- MgO (Fm-3m), +1.6% biaxial strain in the (001) plane: PBE hole effective mass (harmonic mean over directions) 0.848 m_e
- α-V2O5 (Pmmn): LAK electron effective mass m* 2.72 m_e
- CoF2 (P42/mnm), +6.75% shear strain between [100] and [001]: PBEsol maximum site-projected spin moment 2.682 μ_B, strain energy per atom 6.002 meV per atom, shear stress 2.510 GPa; vs experiment: unstrained CoF2 (P42/mnm): ordered moment = 2.57 μB (for Co, at a low temperature)
- NbNi9Ga2 (P4/mmm), +1% biaxial strain in the (001) plane: PET-OMat-S (machine-learned potential) strain energy per atom 1.715 meV per atom, average in-plane normal stress (+ tensile, − compressive) 2.288 GPa